formula, space group, case, functional, remark, result, lab value
Hg3SbI3, Pm, -, HSE12, -, electron effective mass 0.12 m_e, -
HgCd2S2Te, P3m1, -, PET-OMAD-S (machine-learned potential), -, formation energy -0.39 eV/atom, -
CdPtF6, P-31c, -, hybrid DFT (HSE06), doubtful, hole mass (harmonic mean over directions) 5.962 m_e, -
C5H14ClN3, P21/c, under 2 GPa pressure, DSH, -, calculated band gap 8.04 eV, -
scheelite-type KTcO4, -, +0.8% equibiaxial strain in (001), rSCAN, -, volume 16.7 Å³/atom, unstrained KTcO4 (I41/a): volume = 16.99 Å³/atom (diffraction)
V3Si5Ge, C2, -, PET-MAD-S 1.6 (machine-learned potential), -, lowest optical phonon at the zone centre (negative if imaginary) 160.5 cm⁻¹, -
CdGeP2, Amm2, -, DFT (PBEsol), -, calculated band gap 0.00 eV, CdGeP2 (I-42d): band gap = 1.8 eV
C10H7Bi3, P-1, on the lattice of C10H7Sb3, HSE06+D3, -, calculated smallest direct gap 1.257 eV, -
Nb3CrN3, Immm, -, WC, -, magnetic moment 0.14 μB/atom, -
Sn3Ge2Si7, P3m1, +2% biaxial strain in the (11-20) plane, r²SCAN+SOC, -, volume 24.7 Å³/atom, -
Al4Si2SeS, I-42m, -, r²SCAN+D3(BJ), doubtful: it includes the strain energy of another functional's geometry, energy relative to the I-4 order 15.89 meV/atom, -
YAlGeO5, Pbam, -, DFT (r2SCAN), -, longest distance from Y to its first shell of neighbours 2.488 Å, -
Ag2HgSiSe2Te2, Pm, -, PET-MAD-S 1.6 (machine-learned potential), -, shear modulus (Hill average) 13.07 GPa; Young's modulus (Hill average) 35.51 GPa; highest zone-centre vibration of the computed cell 392.5 cm⁻¹; energy relative to the Fmm2 order -0.624 meV/atom; Poisson's ratio (Hill average) 0.359; longitudinal speed of sound in a polycrystal 3.086 km/s, -
PdSiS4, P2/m, -, HSE06+D3(BJ), -, calculated band gap 0.80 eV, -
CaMgTi4O10, Amm2, +1% strain applied along the [001] axis, DFT (r2SCAN), -, volume 14.0 Å³/atom, -
Mg4Mo3WN8, Imm2, -3% equibiaxial strain in (001), GW (G0W0@r²SCAN), -, calculated smallest direct gap 1.956 eV, -
AgTlCoCl4, I-4, ferromagnetic alignment, DFT (PBEsol), -, magnetic moment 0.43 μB/atom, -
V3SnO8, P2, +2.25% equibiaxial strain in (100), rSCAN, -, density of states within about 0.4 eV of the Fermi level 0.308 states/eV per atom; spin polarisation near the Fermi level 99.69 %; largest spin moment on one atom 1.224 μB, -
Mg3Cd2HgSe6, P3m1, under 8 GPa pressure, DFT (LDA), -, electron effective mass 0.11 m_e, -
ScBi2FeO6, R-3, -, DFT (PBEsol), "doubtful: the cells may be in different spin or electronic states, so their differences needn't come from the stated change", magnetic moment 0.50 μB/atom, -
bcc Sn, Im-3m, -, r²SCAN+SOC, -, density of states within about 0.2 eV of the Fermi level 0.553 states/eV per atom; mean Fermi velocity 15.32 10⁵ m/s, -
La2HfRh4Ge3, P-4m2, +2% equibiaxial strain in (100), DFT (r2SCAN), -, volume 19.5 Å³/atom, -
Al2NO, R-3m, -, DFT (LDA), -, density of states within about 0.2 eV of the Fermi level 0.276 states/eV per atom; mean Fermi velocity 6.102 10⁵ m/s, -
SrLa2HfO6, R-3, -, SevenNet-l3i5 (machine-learned potential), -, elastic constant C44 45.71 GPa; Poisson's ratio (Hill average) 0.268; longitudinal speed of sound in a polycrystal 5.005 km/s; transverse speed of sound in a polycrystal 2.816 km/s; elastic Debye temperature 368.1 K, -
Co5In2Ni, R3m, -1% biaxial strain in the (10-10) plane, DFT (PBEsol), -, strain normal to the (10-10) plane 1.235 %, -
laitakarite (Bi4Se3), -, +1% equibiaxial strain in (10-10), r²SCAN+D3(BJ), -, "energy relative to the unstrained cell 1.069 meV/atom; mean in-plane stress, positive in tension 0.527 GPa", -
SrCu2GeS4, I-42m, -, DFT (r2SCAN), -, formation energy -0.91 eV/atom, -
C10H10O2S2, C2/c, +0.75% equibiaxial strain in (010), r²SCAN+D3(BJ), -, volume 10.3 Å³/atom, "unstrained C10H10O2S2 (C2/c): volume = 10.54 Å³/atom (153 K, diffraction)"
CaNi2Sb2, C2/m, -, hybrid DFT (HSE06), -, calculated band gap 0.00 eV, -
InGa6As6Sb, R3m, under 2 GPa pressure, hybrid DFT (HSE06), -, calculated smallest direct gap 0.521 eV, -
BaMgAu2Zn, C2, -, optB88-vdW, doubtful: it includes the strain energy of another functional's geometry, energy relative to the I-4m2 order 11.32 meV/atom, -
Mg6Si2NF, Fm-3m, -, PET-MAD-S 1.6 (machine-learned potential), -, formation energy -0.77 eV/atom, -